Computed values

With r2SCAN meta-GGA, we obtain for LaAl (P63/mmc) a mass density of 5.172 g/cm3, a ⟨d_NN⟩ of 2.970 Å, an a-axis length of 4.666 Å, a lattice parameter c of 11.30 Å and an average nearest-neighbor distance at the 6-coordinate La site of 3.246 Å. Experiment gives LaAl (Cmcm) a density of 5.145 g/cm³ (X-ray density).

With TM, we obtain for Al4CuIr2 (No. 166) (remark: doubtful: it includes the strain energy of another functional's geometry) an E_f of -0.6 eV per atom.

With DFT-LDA, we obtain for In2S2Se (No. 166) a Voigt–Reuss–Hill shear modulus of 25.63 GPa, a modulus of elasticity (Hill average) of 64.79 GPa, a single-crystal elastic constant C11 of 124.2 GPa, a single-crystal elastic constant C12 of 45.11 GPa, a single-crystal elastic constant C13 of 24.04 GPa and a single-crystal elastic constant C33 of 42.83 GPa.

Calculations on L12 FePt3 (uniaxial strain ∥ [110]: +3%) with HSE06 hybrid DFT (remark: not the ground state) yield a volume per atom of 15 Å³/atom. Measurements on unstrained FePt3 (Pm-3m) find a volume of 14.42 Å³/atom (diffraction).

With AM05, we obtain for AuIr2 (No. 227) a N(E) within ~0.2 eV of E_F of 1.855 states/eV per atom, a spin polarisation near the Fermi level of -4.76 % and a maximum spin magnetic moment on a single atom of 0.135 μ_B.

With HSE06 hybrid DFT, we obtain for Ir3Rh (No. 123) a N(E) within ~0.2 eV of E_F of 0.757 states/eV per atom and an average electron speed at the Fermi level of 7.119 10⁵ m/s.

With LDA (VWN), we obtain for CsLaTe2 (No. 160) a calculated E_g (direct) of 2.047 eV.

With DFT (PBEsol), we obtain for Zr2As (I4/mmm) (at 4 GPa) (remark: without LO-TO splitting) a highest-frequency Γ mode without LO–TO splitting of 285 cm^-1.

With DFT (PBEsol), we obtain for K3NbO9Ta2 (No. 164) a Voigt–Reuss–Hill shear modulus of 125.5 GPa, a modulus of elasticity (Hill average) of 311.0 GPa, a single-crystal elastic constant C11 of 356.8 GPa, a single-crystal elastic constant C12 of 105.5 GPa and a single-crystal elastic constant C13 of 133.3 GPa.

With HSE06 hybrid DFT, we obtain for Ga3AlPN3 (Pm) (-0.8% uniaxial strain along [100]) a volume per atom of 13 Å³/atom.

Calculations on ClCs2F3Pd (No. 38) with HSE06 hybrid DFT yield a calculated band-gap energy of 4.0 eV.

With DFT (PBEsol), we obtain for CGeHf2 (No. 160) a calculated band-gap energy of 0.0 eV.